Computed values

| Compound | Symmetry | Method | Remark | Result | lab value |
|---|---|---|---|---|---|
| TlPbPO4 | Pnma | vdW-DF3-opt2 | - | volume 16 Å^3/atom | - |
| LaIrSi3 | I4mm | DFT-PBEsol | - | volume 18 Å^3/atom | volume = 17.99 Å³/atom (diffraction) |
| CaScO2Cl | C2/m | DFT-r2SCAN | - | ΔEf -3.4 eV atom⁻¹ | - |
| AlHF2 | P-1 | DFT-HSE06 | - | calculated bandgap 6.2 eV | - |
| YBiCl6 | Fdd2 | r2SCAN+rVV10 | - | density ρ 3.39 g/cm³; E_coh per atom 3.78 eV atom⁻¹ | - |
| Cu2AlTeI3 | Cm | HSE06+D3 | - | magnetic moment per atom 0.0 μB per atom | - |
| In2O3: In2O3 with 1 Ga, 1 O and 1 H added, and 1 In removed, in charge state +1, structure b086c6 | - | PBEsol | - | E_rel (start = 0) 0.15 eV | - |
| Tl3BiO3 | Cm | r2SCAN+rVV10 | - | volume 23 Å^3/atom | - |
| CN/F/P-terminated 3C-SiC(111) (C face, θ = 1/3 each, ε = −1%) | - | DFT-PBEsol | - | E_graft 0.596 eV per site | - |
| Sr2ZnO2Cl2 | I4/mmm | DFT-HSE06 | - | calculated smallest valence-to-conduction band separation at the same k-point 5.07 eV | - |
| TiTcAl2 | P4/mmm | DFT-PBEsol | - | ΔEf -0.4 eV atom⁻¹ | - |
| Zr5CuSn3(10-10) slab | P6_3/mcm | DFT-r2SCAN | - | γ_surf 1.4 J m-2 | - |
| Ba2SrPd2 | R-3 | DFT-r2SCAN | - | volume 34 Å^3/atom | - |
| HgCd2Cl6 | R-3m | r2SCAN+rVV10 | - | calculated bandgap 3.0 eV | - |
| NaBaPt(10-10) slab | P6_3/mmc | DFT-PBE | - | γ_surf 0.2 J m-2 | - |
| Na2Ba3Sc2O5Se2 | I4/mmm | DFT-r2SCAN | - | density ρ 4.89 g/cm³; energy relative to the most stable decomposition products 34 meV atom⁻¹; E_coh per atom 5.36 eV atom⁻¹ | - |
| Ti2Sb | I4/mmm | DFT-r2SCAN | - | magnetic moment per atom 0.0 μB per atom | - |
| BaIrIn | P4/nmm | DFT-PBE | - | density ρ 8.21 g/cm³; energy relative to the most stable decomposition products 33 meV atom⁻¹; E_coh per atom 4.11 eV atom⁻¹; electronic DOS g(EF) 0.15 per eV per atom | - |
| Pt/Os(0001) at −2% strain, 100 °C, 1000 Pa | - | RPBE | - | minimum exchange energy with the second layer 1.21 eV; activation barrier for the O + H reaction 0.77 eV; OH + H reaction barrier 0.32 eV | - |
| LaEuN2 | R-3m | DFT-r2SCAN | - | magnetic moment per atom 1.5 μB per atom | - |
| thiospinel CuPt2S4 | - | DFT-r2SCAN | - | density ρ 7.82 g/cm³; energy relative to the most stable decomposition products 43 meV atom⁻¹; E_coh per atom 4.26 eV atom⁻¹; electronic DOS g(EF) 0.52 per eV per atom | - |
| BAs, doped with 10^19 cm⁻³ Si, grown at 1600 °C with anion share 1 and 10^−1 bar of hydrogen, annealed at 1000 °C | - | HSE with 25% exact exchange (33% in cubic BN) | - | log10 of the p-type carrier density in 1/cm³ 18.99; acceptor energy level 0.0466 eV; log10 of the compensating charge density in e/cm³ 16.81; log10 of the solubility limit in cm⁻³ 19.85; dopant supersaturation -0.503 eV | - |
| Ca3Sb2 | Pnma | DFT-HSE06 | - | calculated smallest valence-to-conduction band separation at the same k-point 1.34 eV | - |
| HfNF | Fdd2 | DFT-r2SCAN | - | density ρ 9.56 g/cm³; energy relative to the most stable decomposition products 27 meV atom⁻¹ | - |
| BaGaSnF7 | P-1 | DFT-r2SCAN | - | volume 15 Å^3/atom | - |
| MgCN2 | R-3m | DFT-HSE06 | - | calculated smallest valence-to-conduction band separation at the same k-point 5.92 eV | - |
| Ca(NH2)2 | I41/amd | r2SCAN+rVV10 | - | ΔEf -0.7 eV atom⁻¹ | formation enthalpy = -384 kJ/mol, or -0.569 eV/atom |
| WSiO5 | Cc | DFT-HSE06 | - | calculated smallest valence-to-conduction band separation at the same k-point 4.66 eV | - |
| Th2N2Se | P-3m1 | DFT-HSE06 | - | calculated bandgap 2.3 eV | - |
| Pd3As2Se2 | P-3m1 | DFT-r2SCAN | - | volume 19 Å^3/atom | - |
| ScAlCS | P6_3mc | DFT-HSE06 | - | calculated smallest valence-to-conduction band separation at the same k-point 2.52 eV | - |
| HfN on nitride planes Al·Al·Ga·Al·Al·Ga·Al·Al·Ga·Al on GaN at −2% strain, Al in channel plane 6 | - | PBE | planes in order from the GaN | sheet concentration Ns 14.7 10¹²/cm²; barrier height (mean) 0.899 eV; minimum buckling height of the nitride planes 0.61 Å; depth of the 2DEG 16.7 Å; subband spacing 0.213 eV | - |